{"compound": "hafnium titanium silicide HfTiSi2", "space_group": "P2_1/m, no. 11", "method": "r²SCAN", "lattice constant a [angstrom]": 5.119, "unit-cell parameter b [angstrom]": 3.698, "length of lattice vector c [angstrom]": 6.719, "mass density [g cm⁻³]": 7.378, "⟨d_NN⟩ [angstrom]": 2.524, "angle β between the conventional lattice vectors a and c [°]": 90.93}
{"compound": "LaCuOSe", "space_group": "P4/nmm", "method": "GGA-PBEsol", "lattice constant a [angstrom]": 4.017, "length of lattice vector c [angstrom]": 8.642, "mass density [g cm⁻³]": 7.084, "⟨d_NN⟩ [angstrom]": 2.420, "shortest interatomic distance [angstrom]": 2.356, "expt.": "a = 4.067, c = 8.801 Å"}
{"compound": "Ru2PtNi intermetallic", "space_group": "Cm, no. 8", "method": "GGA-PBEsol", "lattice constant a [angstrom]": 8.745, "unit-cell parameter b [angstrom]": 2.653, "length of lattice vector c [angstrom]": 4.587, "mass density [g cm⁻³]": 14.45, "⟨d_NN⟩ [angstrom]": 2.583, "angle β between the conventional lattice vectors a and c [°]": 100.1}
{"compound": "Si4CGe3", "space_group": "Cm, no. 8", "method": "r²SCAN", "lattice constant a [angstrom]": 12.29, "unit-cell parameter b [angstrom]": 3.706, "length of lattice vector c [angstrom]": 6.453}
{"compound": "Pt6Ge2Si", "space_group": "P31m", "method": "DFT-LDA", "lattice constant a [angstrom]": 6.587, "length of lattice vector c [angstrom]": 3.523}
{"compound": "Zn6S4SeTe", "space_group": "P3m1, no. 156", "system": "bismuth at the tellurium position (Bi_Te), 1/4 substitution", "method": "GGA-PBEsol", "lattice constant a [angstrom]": 3.888, "length of lattice vector c [angstrom]": 19.38, "mean distance between the dopant and its 4 nearest neighbours [angstrom]": 2.614, "ΔV/V (per-atom volumes) [%]": -0.028}
{"compound": "Sb4Se3Te3", "space_group": "P1, no. 1", "method": "GGA-PBE", "lattice constant a [angstrom]": 4.202, "unit-cell parameter b [angstrom]": 7.274, "length of lattice vector c [angstrom]": 10.83}
{"compound": "rock-salt AgCl", "space_group": "Fm-3m, no. 225", "method": "r²SCAN", "lattice constant a [angstrom]": 5.541, "mass density [g cm⁻³]": 5.596, "⟨d_NN⟩ [angstrom]": 2.770, "shortest interatomic distance [angstrom]": 2.770, "expt.": "a = 5.549 Å (chlorargyrite, rock salt, 299 K, X-ray diffraction), density 5.56 g/cm³ (single crystal, 293 K)"}
{"compound": "HfZrO4", "space_group": "I41/a", "system": "Ti substituting for Hf, 1 in 4", "method": "GGA-PBEsol", "lattice constant a [angstrom]": 5.036, "length of lattice vector c [angstrom]": 10.37, "mean distance between the dopant and its 4 nearest neighbours [angstrom]": 1.881, "ΔV/V (per-atom volumes) [%]": 0.016}
{"compound": "indium scandium nitride InSc2N3", "space_group": "Amm2, no. 38", "system": "tin at the indium position (Sn_In) (site 1 of 2), 1/4 substitution", "method": "GGA-PBEsol", "lattice constant a [angstrom]": 4.562, "unit-cell parameter b [angstrom]": 3.718, "length of lattice vector c [angstrom]": 19.37, "mean distance between the dopant and its 5 nearest neighbours [angstrom]": 2.163, "ΔV/V (per-atom volumes) [%]": 0.073}
{"compound": "Fe6PtPd intermetallic", "space_group": "P4/mmm, no. 123", "system": "ruthenium at the iron position (Ru_Fe) (next to 8 Fe and 4 Pt), dopant: Ru, 8.33%", "method": "GGA-PBEsol", "lattice constant a [angstrom]": 3.700, "length of lattice vector c [angstrom]": 7.264, "mean distance between the dopant and its 12 nearest neighbours [angstrom]": 2.604, "ΔV/V (per-atom volumes) [%]": 0.442}
{"compound": "Sn2CGe", "space_group": "P6_3mc, no. 186", "method": "GGA-PBEsol", "lattice constant a [angstrom]": 3.898, "length of lattice vector c [angstrom]": 13.25, "mass density [g cm⁻³]": 6.136, "⟨d_NN⟩ [angstrom]": 2.315, "shortest interatomic distance [angstrom]": 2.196}
{"compound": "2H-WSe2", "space_group": "P63/mmc", "method": "PBE+D3(BJ)", "lattice constant a [angstrom]": 3.278, "length of lattice vector c [angstrom]": 12.79, "expt.": "a = 3.28, c = 12.98 Å (hexagonal)"}
{"compound": "MgZn2Te3", "space_group": "P3m1", "method": "GGA-PBE", "lattice constant a [angstrom]": 4.438, "length of lattice vector c [angstrom]": 10.94, "mass density [g cm⁻³]": 4.784, "⟨d_NN⟩ [angstrom]": 2.697, "shortest interatomic distance [angstrom]": 2.674}
{"compound": "Zr2MoRh3 intermetallic", "space_group": "R-3m, no. 166", "method": "GGA-PBE", "lattice constant a [angstrom]": 5.343, "length of lattice vector c [angstrom]": 12.41}
{"compound": "MoSi4C5", "space_group": "R3m, no. 160", "system": "nitrogen at the carbon position (N_C) (site 1 of 5), dopant: N, 6.67%", "method": "GGA-PBEsol", "lattice constant a [angstrom]": 3.067, "length of lattice vector c [angstrom]": 39.50, "mean distance between the dopant and its 4 nearest neighbours [angstrom]": 1.936, "ΔV/V (per-atom volumes) [%]": -0.626}
{"compound": "stannite-type CuZn2GaS4", "system": "aluminum at the zinc position (Al_Zn), 1/8 substitution", "method": "r²SCAN", "lattice constant a [angstrom]": 5.375, "length of lattice vector c [angstrom]": 10.71, "mean distance between the dopant and its 4 nearest neighbours [angstrom]": 2.288, "ΔV/V (per-atom volumes) [%]": 1.391}
{"compound": "magnesium tin antimonide MgSnSb2", "space_group": "R3m, no. 160", "system": "boron at the tin position (B_Sn), 1/7 substitution", "method": "r²SCAN", "lattice constant a [angstrom]": 4.533, "length of lattice vector c [angstrom]": 22.45, "mean distance between the dopant and its 4 nearest neighbours [angstrom]": 2.366, "ΔV/V (per-atom volumes) [%]": -4.371}
{"compound": "Ga4Al4N5P3", "space_group": "Pm", "method": "GGA-PBE", "lattice constant a [angstrom]": 4.784, "unit-cell parameter b [angstrom]": 3.440, "length of lattice vector c [angstrom]": 13.97, "angle β between the conventional lattice vectors a and c [°]": 90.32}
{"compound": "PdIn intermetallic", "space_group": "R-3m, no. 166", "method": "GGA-PBEsol", "lattice constant a [angstrom]": 3.109, "length of lattice vector c [angstrom]": 12.73}
{"compound": "WSeTe", "space_group": "P63mc", "system": "Cl substituting for Se, 1 in 8", "method": "PBE+D3(BJ)", "lattice constant a [angstrom]": 3.371, "length of lattice vector c [angstrom]": 13.25, "mean distance between the dopant and its 3 nearest neighbours [angstrom]": 2.504, "ΔV/V (per-atom volumes) [%]": -0.870}
{"compound": "MoSiC2", "space_group": "R3m", "system": "Bi substituting for Si, 1 in 7", "method": "GGA-PBE", "lattice constant a [angstrom]": 3.160, "length of lattice vector c [angstrom]": 17.00, "mean distance between the dopant and its 4 nearest neighbours [angstrom]": 2.322, "ΔV/V (per-atom volumes) [%]": 4.457}
{"compound": "barium lanthanum gold silicide BaLaAuSi3", "space_group": "Amm2, no. 38", "system": "bismuth at the silicon position (Bi_Si) (site 1 of 6), 1/12 substitution", "method": "r²SCAN", "lattice constant a [angstrom]": 4.339, "unit-cell parameter b [angstrom]": 9.325, "length of lattice vector c [angstrom]": 14.94, "mean distance between the dopant and its 3 nearest neighbours [angstrom]": 2.793, "ΔV/V (per-atom volumes) [%]": 3.407}
{"compound": "ZnSiN2", "space_group": "R3m, no. 160", "method": "DFT-LDA", "lattice constant a [angstrom]": 3.039, "length of lattice vector c [angstrom]": 15.34, "mass density [g cm⁻³]": 4.933, "⟨d_NN⟩ [angstrom]": 1.769, "shortest interatomic distance [angstrom]": 1.647}
{"compound": "scandium aluminum nitride Sc2AlN3", "space_group": "P2_1/m, no. 11", "method": "DFT-LDA", "lattice constant a [angstrom]": 4.365, "unit-cell parameter b [angstrom]": 4.342, "length of lattice vector c [angstrom]": 6.745}
{"compound": "TiW2 intermetallic", "space_group": "Cmmm, no. 65", "method": "GGA-PBE", "lattice constant a [angstrom]": 3.172, "unit-cell parameter b [angstrom]": 13.47, "length of lattice vector c [angstrom]": 4.523}
{"compound": "gallium aluminum arsenide Ga4AlAs5", "space_group": "R3m, no. 160", "method": "r²SCAN", "lattice constant a [angstrom]": 4.009, "length of lattice vector c [angstrom]": 49.08}
{"compound": "zirconium hafnium tin telluride Zr2HfSnTe8", "space_group": "P2/m, no. 10", "method": "PBE+D3(BJ)", "lattice constant a [angstrom]": 6.492, "unit-cell parameter b [angstrom]": 7.992, "length of lattice vector c [angstrom]": 6.900, "mass density [g cm⁻³]": 6.960, "⟨d_NN⟩ [angstrom]": 2.880, "angle β between the conventional lattice vectors a and c [°]": 90.17}
{"compound": "In2GaAsSb2", "space_group": "Pmn2_1, no. 31", "system": "phosphorus at the arsenic position (P_As), 1/4 substitution", "method": "GGA-PBEsol", "lattice constant a [angstrom]": 4.394, "unit-cell parameter b [angstrom]": 13.21, "length of lattice vector c [angstrom]": 6.218, "mean distance between the dopant and its 4 nearest neighbours [angstrom]": 2.542, "ΔV/V (per-atom volumes) [%]": -0.871}
{"compound": "RbZn4As3", "space_group": "P4/mmm", "system": "Si substituting for As (8-fold site), 1 in 12", "method": "r²SCAN", "lattice constant a [angstrom]": 4.123, "length of lattice vector c [angstrom]": 10.46, "mean distance between the dopant and its 8 nearest neighbours [angstrom]": 2.546, "ΔV/V (per-atom volumes) [%]": -1.076}
{"compound": "FeSi-type CoSi", "system": "manganese at the cobalt position (Mn_Co), 1/16 substitution", "method": "GGA-PBEsol", "lattice constant a [angstrom]": 4.394, "mean distance between the dopant and its 13 nearest neighbours [angstrom]": 2.520, "ΔV/V (per-atom volumes) [%]": 0.509}
{"compound": "vanadium niobium selenide VNbSe4", "space_group": "P-6m2, no. 187", "method": "PBE+D3(BJ)", "lattice constant a [angstrom]": 3.371, "length of lattice vector c [angstrom]": 11.98}